Relaxed structures from a DFT study of Y on La's site in La2O3 (P-3m1)

They can include metastable forms and reference structures, such as a clean host or a free molecule. Learned potentials proposed many of the starting structures, and made any amorphous part.

A periodic cell (La23O36Y), relaxed in r2SCAN:
60
Lattice="7.8705 0 -6.1266 -3.9353 6.8161 -6.1266 3.9353 6.8161 6.1266" pbc="T T T"
O 1.959 5.701 -8.303
O 5.902 5.685 -8.299
O 3.937 9.088 -8.329
La 3.924 4.555 -7.642
La 5.881 7.949 -7.632
La 1.979 7.973 -7.631
O 7.853 0.072 -6.129
O 1.974 3.434 -6.147
O 5.976 3.378 -6.132
O -0.025 6.828 -6.097
O 3.941 6.831 -6.149
O 7.876 6.786 -6.097
O 1.985 10.216 -6.148
O 5.887 10.217 -6.147
La 3.962 2.268 -4.614
La -1.976 5.701 -4.614
La 1.962 5.676 -4.614
La 5.936 5.658 -4.619
La -0.031 9.071 -4.62
La 3.936 9.088 -4.605
La 7.879 9.083 -4.614
La 5.906 12.534 -4.619
Y 7.869 2.269 -4.512
O 5.981 1.19 -3.971
O 7.881 4.447 -3.972
O -0.009 4.548 -3.97
O 3.953 4.547 -3.97
O 5.909 7.945 -3.955
O -2.052 7.992 -3.973
O 1.961 7.952 -3.955
O 3.939 11.367 -3.953
O 7.86 11.371 -3.967
O 0.002 2.271 -2.219
O 3.944 2.272 -2.175
O 1.973 5.669 -2.167
O 5.929 5.676 -2.178
O 9.837 5.673 -2.173
O -0.014 9.068 -2.177
O 3.936 9.089 -2.161
O 7.879 9.097 -2.165
O 1.954 12.499 -2.165
La 1.944 1.157 -1.488
La -0.001 4.509 -1.487
La 3.95 4.549 -1.517
La 7.885 4.524 -1.505
La 1.967 7.942 -1.509
La 5.912 7.953 -1.51
La 9.871 7.964 -1.488
La 0 11.343 -1.516
La 3.927 11.368 -1.508
O 1.924 3.363 -0.017
O 3.95 6.795 -0.015
O 7.894 6.835 0.031
O 1.942 10.222 -0.013
La 1.954 5.66 1.513
La 5.904 5.691 1.514
La 3.935 9.087 1.498
O 3.933 4.528 2.16
O 1.969 7.94 2.156
O 5.914 7.961 2.156

A periodic cell (La23O36Y, charge +2), relaxed in r2SCAN with forces of up to 0.18 eV/Å left:
60
Lattice="7.8705 0 -6.1266 -3.9353 6.8161 -6.1266 3.9353 6.8161 6.1266" pbc="T T T"
O 1.896 5.741 -8.382
O 5.901 5.682 -8.361
O 3.918 9.077 -8.414
La 3.909 4.597 -7.692
La 5.852 7.909 -7.64
La 2.042 7.942 -7.495
O 5.833 3.584 -6.226
O 3.908 6.842 -6.193
O 1.948 10.126 -6.159
O 7.852 6.779 -6.116
O 0.065 6.898 -6.124
O 5.793 10.218 -6.08
O 2.075 3.442 -6.05
O 7.299 0.522 -5.655
La 3.933 2.337 -4.754
O 6.303 1.084 -4.649
La 1.989 5.634 -4.56
La -1.926 5.656 -4.59
La 5.945 5.658 -4.629
La 0.033 9.04 -4.586
La 7.847 9.067 -4.63
La 5.757 12.325 -4.628
Y 8.149 2.426 -4.525
La 3.919 9.059 -4.535
O 7.848 11.389 -4.068
O -0.016 4.536 -3.962
O 7.943 4.537 -3.965
O -1.983 7.949 -3.979
O 5.887 7.934 -3.95
O 3.963 4.541 -3.949
O 1.988 7.901 -3.887
O 3.797 11.324 -3.865
O 4.112 2.201 -2.352
O 0.021 2.228 -2.17
O 5.922 5.652 -2.176
O 7.83 9.122 -2.178
O 1.999 5.604 -2.105
O 9.892 5.721 -2.08
O -0.018 9.033 -2.127
O 3.942 9.09 -2.076
O 1.85 12.599 -1.985
La 2.109 1.257 -1.588
La -0.03 4.515 -1.482
La 4.016 4.502 -1.54
La 7.881 4.531 -1.518
La 1.972 7.894 -1.466
La 5.901 7.919 -1.52
La 9.794 8.035 -1.531
La -0.015 11.24 -1.524
La 3.874 11.39 -1.467
O 7.773 6.746 0.04
O 1.961 10.233 -0.015
O 1.922 3.261 0.073
O 3.974 6.753 0.058
La 2.016 5.707 1.542
La 5.852 5.729 1.538
La 3.941 9.079 1.513
O 5.947 8.003 2.147
O 3.938 4.495 2.22
O 1.954 7.97 2.153

A periodic cell (La23O36Y, charge -2), relaxed in r2SCAN:
60
Lattice="7.8705 0 -6.1266 -3.9353 6.8161 -6.1266 3.9353 6.8161 6.1266" pbc="T T T"
O 5.921 5.691 -8.332
O 3.94 9.089 -8.337
O 2.108 5.664 -8.249
La 1.883 7.963 -7.708
La 5.866 7.956 -7.651
La 3.984 4.536 -7.603
O 6.085 3.421 -6.163
O 5.882 10.121 -6.202
O 1.98 3.444 -6.136
O -0.015 6.846 -6.135
O 4.023 6.794 -6.093
O 7.874 6.795 -6.079
La -2.015 5.715 -4.642
La 1.982 5.654 -4.637
La 5.939 5.67 -4.592
La 3.933 9.04 -4.628
La -0.026 9.096 -4.648
La 7.873 9.101 -4.588
La 3.935 2.188 -4.537
Y 7.929 2.337 -4.546
La 5.841 12.618 -4.543
O 6.074 1.29 -4.029
O -0.022 4.579 -4.012
O 3.969 4.566 -3.953
O 1.952 7.938 -3.98
O -2.037 8 -3.998
O 3.983 11.246 -4.002
O 7.859 11.373 -3.96
O 7.882 4.484 -3.918
O 5.918 7.947 -3.908
O 0.003 2.294 -2.238
O 1.969 5.689 -2.188
O -0.021 9.055 -2.216
O 3.921 9.103 -2.158
O 3.892 2.434 -2.106
O 5.935 5.713 -2.14
O 9.819 5.683 -2.137
O 7.901 9.096 -2.127
O 1.855 12.42 -2.127
La 2.001 1.104 -1.56
La 3.964 11.483 -1.577
La 0.009 4.513 -1.502
La 7.87 4.505 -1.467
La 3.965 4.628 -1.477
La 1.966 7.963 -1.525
La 5.905 8.001 -1.472
La -0.049 11.318 -1.493
La 9.912 7.974 -1.45
O 3.88 6.865 -0.055
O 0.003 0.088 -0.018
O 5.926 3.405 -0.023
O 7.874 6.841 0.044
O 1.851 10.189 0.032
O 1.847 3.412 0.073
La 1.95 5.676 1.539
La 3.883 9.126 1.463
La 6.001 5.729 1.583
O 3.923 4.542 2.141
O 5.787 8.019 2.116
O 1.953 7.948 2.193

A periodic cell (La23O36Y), relaxed in r2SCAN with forces of up to 0.11 eV/Å left:
60
Lattice="7.8705 0 -6.1266 -3.9353 6.8161 -6.1266 3.9353 6.8161 6.1266" pbc="T T T"
O 1.952 5.707 -8.304
O 5.902 5.687 -8.311
O 3.951 9.074 -8.33
La 3.934 4.55 -7.64
La 5.884 7.941 -7.62
La 1.982 7.977 -7.633
O 5.883 3.42 -6.186
O 3.937 6.826 -6.15
O 2.007 10.208 -6.151
O 7.865 0.185 -6.072
O 1.986 3.429 -6.131
O -0.031 6.841 -6.08
O 7.869 6.772 -6.097
O 5.884 10.207 -6.147
La 3.953 2.274 -4.611
La -1.967 5.708 -4.617
La 1.966 5.672 -4.608
La 5.932 5.656 -4.616
La -0.025 9.063 -4.616
La 3.937 9.093 -4.601
La 7.871 9.088 -4.616
La 5.901 12.55 -4.611
Y 7.904 2.229 -4.516
O 5.981 1.206 -3.968
O 7.872 4.432 -3.98
O -0.009 4.551 -3.97
O 5.904 7.939 -3.957
O 7.86 11.379 -3.987
O 3.951 4.554 -3.949
O 1.966 7.95 -3.946
O -2.028 7.989 -3.949
O 3.93 11.376 -3.948
O -0.015 2.284 -2.221
O 3.936 2.277 -2.16
O 1.971 5.665 -2.156
O 5.936 5.674 -2.17
O 9.84 5.678 -2.163
O -0.004 9.068 -2.167
O 3.937 9.092 -2.154
O 7.868 9.094 -2.186
O 1.942 12.502 -2.149
La 1.929 1.171 -1.475
La -0.012 4.519 -1.485
La 7.887 4.509 -1.509
La 3.955 4.553 -1.51
La 1.972 7.936 -1.501
La 5.913 7.952 -1.509
La 9.856 7.98 -1.486
La -0.004 11.325 -1.52
La 3.927 11.371 -1.506
O 1.897 3.337 0.007
O 3.952 6.793 -0.012
O 7.897 6.857 0.041
O 1.942 10.222 -0.022
La 1.942 5.655 1.519
La 5.898 5.699 1.52
La 3.931 9.09 1.5
O 1.962 7.938 2.149
O 3.933 4.525 2.16
O 5.904 7.962 2.166

A periodic cell (La23O36Y, charge -2), relaxed in r2SCAN with forces of up to 0.12 eV/Å left:
60
Lattice="7.8705 0 -6.1266 -3.9353 6.8161 -6.1266 3.9353 6.8161 6.1266" pbc="T T T"
O 1.931 5.745 -8.378
O 3.936 9.094 -8.354
O 5.894 5.725 -8.295
La 1.978 7.996 -7.676
La 3.924 4.618 -7.627
La 5.874 7.987 -7.594
O 5.819 3.47 -6.223
O 3.837 6.896 -6.205
O 1.962 3.552 -6.089
O -0.018 6.83 -6.09
O 7.837 6.806 -6.099
O 1.885 10.159 -6.101
O 5.883 10.219 -6.15
La 3.961 2.319 -4.65
La 5.908 12.534 -4.665
La -1.974 5.708 -4.607
La 1.951 5.686 -4.593
La 7.819 9 -4.568
La -0.027 9.076 -4.603
La 3.873 9.13 -4.646
Y 7.936 2.176 -4.544
La 5.998 5.68 -4.545
O 7.882 4.317 -4.07
O 5.981 1.209 -4.041
O 5.753 7.979 -4.008
O 3.911 11.403 -4.005
O 7.861 11.389 -4.008
O -0.015 4.574 -3.922
O 3.917 4.566 -3.943
O -2.011 7.987 -3.908
O 1.95 7.953 -3.904
O -0.03 2.278 -2.225
O 3.919 2.254 -2.215
O 3.943 9.116 -2.169
O 7.803 9.234 -2.165
O 1.956 12.513 -2.208
O 5.797 5.569 -2.114
O 1.924 5.668 -2.11
O 9.98 5.655 -2.112
O 0.013 9.07 -2.136
La 7.9 4.627 -1.596
La 5.964 7.877 -1.591
La 9.734 7.963 -1.588
La 1.906 1.166 -1.516
La -0.061 4.502 -1.459
La 3.873 4.514 -1.48
La 2.004 7.944 -1.476
La 0.048 11.314 -1.491
La 3.935 11.382 -1.543
O 2.043 10.284 -0.067
O 1.876 3.229 -0.026
O 3.934 6.807 -0.027
O 7.886 6.838 -0.029
O 0.092 0.127 0.09
La 5.851 5.702 1.476
La 3.966 9.14 1.463
La 1.863 5.734 1.578
O 2.047 8.037 2.09
O 5.917 7.974 2.1
O 3.914 4.524 2.156

A periodic cell (La23O36Y, charge -2), relaxed in r2SCAN with forces of up to 0.10 eV/Å left:
60
Lattice="7.8705 0 -6.1266 -3.9353 6.8161 -6.1266 3.9353 6.8161 6.1266" pbc="T T T"
O 1.93 5.705 -8.329
O 5.907 5.675 -8.268
O 4.054 9.071 -8.308
La 2.004 8.073 -7.723
La 3.879 4.617 -7.634
La 5.918 7.94 -7.626
O 3.916 6.862 -6.188
O 6.097 3.322 -6.053
O -0.137 6.789 -6.08
O 5.964 10.173 -6.115
La 1.893 5.711 -4.673
La -0.091 9.094 -4.682
La 3.94 9.057 -4.662
La 5.89 12.461 -4.678
La 4.072 2.281 -4.576
La 5.921 5.574 -4.566
La -2.003 5.723 -4.616
La 7.876 9.093 -4.605
Y 7.734 2.394 -4.447
O 3.821 4.594 -4.096
O 6.046 1.031 -4.036
O -0.042 4.557 -3.953
O 8.007 4.555 -4.034
O -2.111 8.009 -4.04
O 1.927 7.981 -4.031
O 5.926 7.957 -3.965
O 3.924 11.337 -4.019
O 7.86 11.365 -3.929
O -0.025 9.065 -2.253
O 1.958 12.49 -2.26
O 3.841 2.164 -2.18
O -0.005 2.273 -2.207
O 1.977 5.699 -2.229
O 9.83 5.678 -2.201
O 3.915 9.097 -2.228
O 5.893 5.833 -2.145
O 7.894 9.145 -2.114
La 3.999 4.474 -1.625
La 7.791 4.522 -1.596
La 1.953 7.949 -1.565
La -0.012 11.364 -1.56
La 3.912 11.373 -1.556
La 1.911 1.114 -1.508
La 0.047 4.519 -1.487
La 9.865 7.935 -1.482
La 5.906 8.028 -1.498
O 2.008 3.44 -0.104
O 5.898 3.411 -0.066
O 5.791 10.309 -0.104
O -0.007 13.508 -0.141
O 0.098 6.847 -0.043
O 7.916 6.832 0.019
O 3.924 6.901 0.024
O 1.924 10.232 -0.046
La 5.906 5.713 1.445
La 2.014 5.722 1.456
La 3.942 9.102 1.492
O 3.951 4.542 2.108
O 5.912 7.978 2.105
O 1.97 7.988 2.186

A periodic cell (La47O72Y), relaxed in r2SCAN:
120
Lattice="-11.8058 -6.8161 0 0 -13.6322 0 -7.8705 0 12.2532" pbc="T T T"
O -11.809 -20.362 0.009
O -9.902 -17.081 0.003
O -5.905 -17.037 0.004
O -11.803 -13.651 0.033
O -7.869 -13.633 0.007
O -3.918 -13.622 0.031
O -1.893 -10.267 0.009
O -9.838 -10.225 0.006
O -5.902 -10.223 0.006
O -7.886 -6.807 0.031
O -3.936 -6.821 0.004
O -1.961 -3.408 0.004
La -9.856 -14.79 1.512
La -5.904 -14.771 1.511
La -11.805 -11.357 1.511
La -7.869 -11.359 1.519
La -3.907 -11.367 1.512
La -5.899 -7.954 1.511
La -1.947 -7.977 1.512
La -9.846 -7.923 1.511
La -7.899 -4.549 1.512
La -3.934 -4.543 1.516
La -1.956 -1.108 1.511
Y -11.808 -18.179 1.613
O -11.803 -16.006 2.152
O -7.881 -15.91 2.162
O -9.839 -12.506 2.174
O -5.893 -12.494 2.174
O -1.882 -12.448 2.155
O -11.804 -9.074 2.161
O -7.877 -9.081 2.173
O -3.923 -9.097 2.162
O -5.91 -5.676 2.17
O -1.964 -5.691 2.17
O -9.924 -5.629 2.152
O -3.926 -2.266 2.171
O -11.807 -18.178 3.924
O -13.757 -14.778 3.948
O -9.853 -14.777 3.949
O -13.772 -7.937 3.949
O -9.836 -7.934 3.948
O -7.885 -4.553 3.948
O -5.907 -14.772 3.956
O -11.805 -11.353 3.955
O -7.87 -11.36 3.966
O -3.921 -11.37 3.95
O -5.895 -7.954 3.956
O -3.933 -4.546 3.959
La -13.758 -19.305 4.62
La -11.805 -15.924 4.618
La -7.874 -15.906 4.616
La -13.77 -12.501 4.616
La -9.841 -12.501 4.617
La -5.897 -12.498 4.618
La -11.802 -9.083 4.615
La -7.871 -9.081 4.617
La -3.931 -9.092 4.616
La -9.854 -5.67 4.619
La -5.905 -5.678 4.617
La -3.931 -2.271 4.616
O -13.758 -17.047 6.121
O -15.728 -13.639 6.125
O -11.808 -13.63 6.13
O -7.877 -13.647 6.12
O -13.773 -10.213 6.125
O -9.847 -10.21 6.12
O -5.886 -10.223 6.12
O -15.741 -6.821 6.131
O -11.806 -6.802 6.12
O -7.865 -6.815 6.131
O -9.85 -3.417 6.121
O -5.913 -3.415 6.124
La -13.766 -14.764 7.647
La -15.739 -11.361 7.639
La -11.799 -11.357 7.648
La -7.87 -11.36 7.628
La -13.781 -7.95 7.645
La -7.868 -4.553 7.646
La -5.909 -1.133 7.648
La -15.747 -18.182 7.653
La -9.838 -14.759 7.652
La -9.829 -7.956 7.652
La -5.903 -7.959 7.65
La -11.804 -4.545 7.655
O -15.731 -15.904 8.304
O -11.801 -15.903 8.308
O -13.77 -12.491 8.304
O -9.839 -12.493 8.29
O -5.903 -12.499 8.291
O -15.748 -9.09 8.303
O -11.81 -9.08 8.304
O -7.867 -9.088 8.292
O -13.774 -5.68 8.307
O -9.837 -5.684 8.309
O -5.897 -5.684 8.303
O -7.874 -2.282 8.305
O -7.869 -11.36 10.039
O -15.747 -18.172 10.102
O -17.703 -14.776 10.102
O -13.766 -14.763 10.098
O -9.829 -14.763 10.103
O -15.739 -11.36 10.091
O -11.801 -11.351 10.102
O -17.719 -7.951 10.102
O -13.782 -7.951 10.098
O -9.837 -7.961 10.104
O -7.866 -4.554 10.099
O -11.805 -4.544 10.101
La -17.739 -19.294 10.775
La -15.731 -15.901 10.752
La -11.795 -15.9 10.757
La -17.701 -12.506 10.754
La -13.768 -12.489 10.755
La -9.807 -12.476 10.774
La -15.753 -9.087 10.754
La -11.814 -9.081 10.75
La -7.867 -9.123 10.775
La -13.78 -5.673 10.756
La -9.839 -5.691 10.757
La -7.872 -2.283 10.751

A periodic cell (La47O72Y, charge -2), relaxed in r2SCAN:
120
Lattice="-11.8058 -6.8161 0 0 -13.6322 0 -7.8705 0 12.2532" pbc="T T T"
O -9.949 -17.096 0.036
O -11.811 -13.647 0.029
O -3.935 -13.619 0.019
O -7.903 -6.799 0.008
La -9.856 -14.775 1.509
La -11.825 -11.348 1.51
La -7.916 -11.32 1.522
La -5.908 -7.963 1.512
La -1.952 -7.985 1.512
La -9.867 -7.909 1.515
La -3.948 -4.588 1.516
La -7.905 -4.538 1.514
Y -11.758 -18.127 1.605
La -5.83 -14.713 1.575
La -3.903 -11.449 1.576
La -2.039 -1.06 1.576
O -7.891 -15.904 2.131
O -6.008 -12.412 2.131
O -1.785 -12.391 2.101
O -11.807 -9.076 2.137
O -3.932 -9.082 2.139
O -3.933 -2.391 2.124
O -11.808 -15.97 2.171
O -9.859 -12.502 2.174
O -7.89 -9.052 2.184
O -5.94 -5.683 2.173
O -1.966 -5.698 2.171
O -9.917 -5.634 2.168
O -11.813 -18.163 3.945
O -9.879 -14.761 3.95
O -6.027 -14.828 4
O -13.756 -14.749 3.951
O -11.805 -11.373 3.954
O -7.872 -11.35 3.999
O -3.92 -11.221 4
O -13.654 -8.005 3.999
O -9.826 -7.926 3.96
O -5.912 -7.928 3.959
O -7.903 -4.563 3.95
O -3.947 -4.537 3.98
La -13.835 -19.343 4.55
La -11.831 -15.921 4.63
La -7.929 -15.922 4.617
La -13.781 -12.472 4.623
La -9.83 -12.5 4.624
La -5.816 -12.532 4.555
La -11.766 -9.111 4.624
La -7.862 -9.081 4.628
La -3.935 -9.033 4.624
La -9.883 -5.67 4.631
La -5.919 -5.651 4.625
La -3.935 -2.169 4.554
O -9.877 -17.048 6.13
O -15.728 -13.609 6.138
O -3.937 -13.629 6.128
O -9.844 -10.215 6.139
O -13.752 -16.987 6.173
O -7.934 -13.664 6.168
O -11.814 -13.617 6.165
O -13.74 -10.239 6.164
O -5.889 -10.161 6.172
O -11.781 -6.812 6.17
O -7.87 -6.807 6.151
O -5.967 -3.435 6.166
La -15.757 -18.154 7.631
La -7.871 -11.361 7.608
La -15.744 -11.349 7.62
La -13.776 -7.945 7.622
La -11.825 -4.539 7.639
La -5.926 -1.135 7.625
La -13.761 -14.753 7.668
La -9.845 -14.744 7.676
La -11.812 -11.354 7.673
La -5.911 -7.961 7.663
La -9.845 -7.943 7.666
La -7.868 -4.545 7.656
O -15.728 -15.882 8.328
O -11.805 -15.897 8.337
O -13.779 -12.481 8.334
O -9.847 -12.483 8.319
O -5.908 -12.496 8.268
O -15.751 -9.082 8.277
O -11.815 -9.08 8.328
O -7.883 -9.081 8.298
O -13.795 -5.667 8.293
O -9.844 -5.671 8.315
O -5.901 -5.686 8.311
O -7.893 -2.275 8.325
O -7.866 -11.358 10.019
O -15.765 -18.152 10.09
O -17.71 -14.781 10.111
O -13.769 -14.756 10.119
O -9.835 -14.753 10.129
O -15.754 -11.341 10.071
O -11.806 -11.34 10.134
O -9.853 -7.952 10.109
O -17.728 -7.949 10.074
O -13.788 -7.937 10.076
O -7.867 -4.551 10.101
O -11.824 -4.548 10.086
La -15.757 -9.074 10.734
La -13.803 -5.661 10.74
La -17.749 -19.301 10.759
La -15.718 -15.882 10.778
La -11.8 -15.906 10.785
La -17.698 -12.505 10.751
La -13.788 -12.471 10.783
La -9.803 -12.464 10.804
La -11.834 -9.074 10.775
La -7.885 -9.123 10.776
La -9.85 -5.675 10.754
La -7.883 -2.271 10.775
O -19.63 -20.36 12.209
O -15.777 -13.602 12.217
O -17.724 -10.209 12.248
O -13.837 -10.178 12.212
O -9.708 -10.238 12.236
O -11.829 -6.827 12.25
O -9.843 -3.463 12.21
O -13.793 -3.44 12.214

A periodic cell (La23O36Y, charge +2), relaxed in r2SCAN with forces of up to 0.29 eV/Å left:
60
Lattice="7.8705 0 -6.1266 -3.9353 6.8161 -6.1266 3.9353 6.8161 6.1266" pbc="T T T"
O 1.949 5.724 -8.276
O 5.885 5.701 -8.291
La 5.795 7.992 -7.701
La 3.904 4.591 -7.648
La 1.916 8.038 -7.628
O 3.89 7.154 -6.336
O 2.033 3.449 -6.169
O 0.033 6.937 -6.179
O 5.82 10.141 -6.182
O 2.003 10.19 -6.17
O 7.831 0.153 -6.112
O 6.171 3.334 -6.065
O 7.903 6.478 -5.914
Y 7.869 2.112 -4.869
La 3.993 2.299 -4.641
La -1.999 5.674 -4.628
La 1.953 5.687 -4.632
La -0.052 9.008 -4.588
La 3.939 9.061 -4.564
La 7.875 9.081 -4.618
La 6.048 5.617 -4.522
La 5.918 12.588 -4.541
O -0.009 4.568 -4.065
O 4.012 4.64 -4.069
O -2.092 7.946 -3.966
O 3.929 11.387 -3.988
O 7.839 11.374 -3.974
O 6 1.192 -3.922
O 1.956 7.946 -3.913
O 5.924 7.903 -3.935
O 7.878 3.987 -3.521
O 7.877 2.778 -2.6
O 0.014 2.265 -2.302
O 3.908 2.36 -2.229
O 1.993 5.649 -2.207
O 9.821 5.667 -2.156
O 7.9 9.149 -2.185
O 5.987 5.708 -2.122
O -0.035 8.975 -2.098
O 3.941 9.078 -2.084
O 1.922 12.493 -2.135
La 1.97 1.171 -1.57
La 9.872 7.963 -1.57
La -0.001 4.513 -1.534
La 3.984 4.6 -1.541
La 1.983 7.91 -1.496
La 5.968 8.013 -1.491
La -0.027 11.286 -1.486
La 3.924 11.379 -1.504
La 7.903 4.705 -1.131
O 7.955 6.906 -0.002
O 1.891 10.217 -0.003
O 1.74 3.31 0.054
O 3.855 6.651 0.081
La 1.996 5.616 1.533
La 3.928 9.08 1.46
La 5.828 5.669 1.581
O 1.953 7.914 2.111
O 5.936 7.952 2.089
O 3.925 4.441 2.222

A periodic cell (La23O36Y, charge -2), relaxed in r2SCAN:
60
Lattice="7.8705 0 -6.1266 -3.9353 6.8161 -6.1266 3.9353 6.8161 6.1266" pbc="T T T"
O 6.039 5.646 -8.252
O 3.875 9.208 -8.284
O 1.84 5.606 -8.225
La 3.954 4.659 -7.712
La 2.028 7.908 -7.677
La 5.771 7.935 -7.695
O 3.941 6.831 -6.158
O 5.86 10.183 -6.155
O 5.984 3.375 -6.125
O -0.045 6.851 -6.068
O 7.836 0.214 -6.016
La 3.89 2.291 -4.639
La 5.964 5.608 -4.637
La 1.934 5.671 -4.644
La 7.886 9.016 -4.628
La 0.029 9.101 -4.631
La 3.959 9.105 -4.621
La -2.047 5.805 -4.536
La 5.981 12.572 -4.523
Y 7.804 2.126 -4.431
O 7.887 11.243 -4.053
O 5.822 1.24 -3.977
O 7.913 4.422 -3.98
O -0.025 4.545 -3.978
O 3.942 4.559 -4.002
O 5.912 7.91 -3.979
O 1.992 7.952 -3.981
O -1.965 8.136 -4.008
O 3.926 11.376 -3.933
O 0.023 2.274 -2.185
O 3.941 2.276 -2.178
O 1.99 5.674 -2.224
O 5.942 5.68 -2.21
O -0.007 9.047 -2.155
O 3.942 9.057 -2.184
O 7.868 9.107 -2.166
O 9.86 5.695 -2.101
O 1.914 12.502 -2.082
La 0.058 4.505 -1.465
La 3.953 4.537 -1.525
La 7.892 4.571 -1.462
La 1.967 7.928 -1.52
La 5.925 7.948 -1.523
La -0.019 11.282 -1.465
La 3.87 11.323 -1.464
La 1.982 1.172 -1.449
La 9.864 8.008 -1.445
O 2.095 3.466 -0.106
O 1.949 10.1 -0.072
O 5.917 3.478 0.047
O 3.958 6.778 -0.001
O 7.818 6.875 0.001
O 0.103 6.723 0.091
O 5.824 10.193 0.054
La 3.929 9.094 1.525
La 1.965 5.643 1.553
La 5.901 5.683 1.555
O 3.946 4.537 2.239
O 1.984 7.925 2.21
O 5.89 7.944 2.208

A periodic cell (La23O36Y, charge +2), relaxed in HSE06 with forces of up to 0.36 eV/Å left:
60
Lattice="7.8705 0 -6.1266 -3.9353 6.8161 -6.1266 3.9353 6.8161 6.1266" pbc="T T T"
O 1.902 5.747 -8.385
O 5.896 5.685 -8.357
O 3.912 9.071 -8.414
La 3.91 4.587 -7.687
La 5.859 7.912 -7.643
La 2.032 7.943 -7.485
O 5.818 3.586 -6.225
O 3.902 6.849 -6.193
O 1.948 10.124 -6.158
O 2.067 3.449 -6.054
O 7.851 6.784 -6.116
O 0.068 6.891 -6.121
O 5.792 10.225 -6.083
O 7.297 0.52 -5.651
La 3.924 2.35 -4.764
O 6.319 1.078 -4.669
La -1.924 5.649 -4.579
La 1.984 5.636 -4.551
La 5.946 5.655 -4.636
La 0.029 9.038 -4.589
La 7.852 9.065 -4.626
La 5.76 12.33 -4.63
Y 8.15 2.416 -4.518
La 3.916 9.065 -4.529
O 7.846 11.384 -4.062
O 7.946 4.529 -3.963
O -1.982 7.947 -3.974
O -0.016 4.534 -3.946
O 3.96 4.547 -3.946
O 1.986 7.904 -3.885
O 5.886 7.933 -3.949
O 3.801 11.33 -3.861
O 4.117 2.206 -2.365
O 0.021 2.233 -2.166
O 5.925 5.652 -2.186
O 7.831 9.118 -2.186
O 1.996 5.604 -2.106
O 9.893 5.715 -2.081
O -0.018 9.034 -2.138
O 3.943 9.085 -2.082
O 1.853 12.601 -1.985
La 2.116 1.257 -1.595
La -0.034 4.522 -1.473
La 4.015 4.508 -1.545
La 7.879 4.528 -1.52
La 1.97 7.895 -1.469
La 5.901 7.92 -1.52
La 9.791 8.034 -1.526
La -0.009 11.234 -1.535
La 3.877 11.385 -1.47
O 7.778 6.752 0.041
O 1.968 10.231 -0.012
O 1.923 3.252 0.072
O 3.969 6.751 0.057
La 2.015 5.704 1.547
La 5.859 5.732 1.53
La 3.936 9.081 1.521
O 5.945 8.004 2.15
O 3.946 4.499 2.216
O 1.956 7.963 2.161
